Calculated properties

Formula	Space group	Case	Theory	Atomic volume [Å³/atom]	measured
LiI·H2O	Pmma, no. 51	-	rev-vdW-DF2	15.8	-
Cs2LiLaI6	I4/m	-	r²SCAN+rVV10	43.8	-
LaP3	C2/m	-	r2SCAN meta-GGA	20.5	-
SrTl2O2	P-3m1, no. 164	-	r2SCAN meta-GGA	21.3	-
BeLiSi2P	P3m1, no. 156	-	r2SCAN meta-GGA	15.3	-
CsTa(BO3)2	R-3m	-	r2SCAN meta-GGA	18.6	CsTa(BO3)2 (Pmn21): volume 14.41 Å³/atom (diffraction)
CaSO4 (anhydrous calcium sulfate)	I222, no. 23	-	PBE0	14.1	CaSO4 (Cmcm): volume 12.73 Å³/atom (diffraction)
ordered Na0.5Li0.5SiC2	P3m1, no. 156	-	r²SCAN+rVV10	16.4	-
Na3VSeS3	Cc	-	r²SCAN+rVV10	22.2	-
LaBiMn2O6	R3	-	r2SCAN meta-GGA	12.1	-
Mg2Pd2Sn	R-3m	-	DFT (PBEsol)	17.1	-
Pb3O5C	Pnma, no. 62	-	r2SCAN meta-GGA	16.3	volume 16.12 Å³/atom (diffraction)
chalcopyrite BeCN2	-	-	HSE06 hybrid DFT	6.0	-
Pb2GaNbO6	Amm2	no spin	r2SCAN meta-GGA	12.9	-
Lu2TeS2	R-3m, no. 166	-	r2SCAN meta-GGA	28.0	-
Hg3O	P-1, no. 2	-	r²SCAN+rVV10	19.9	-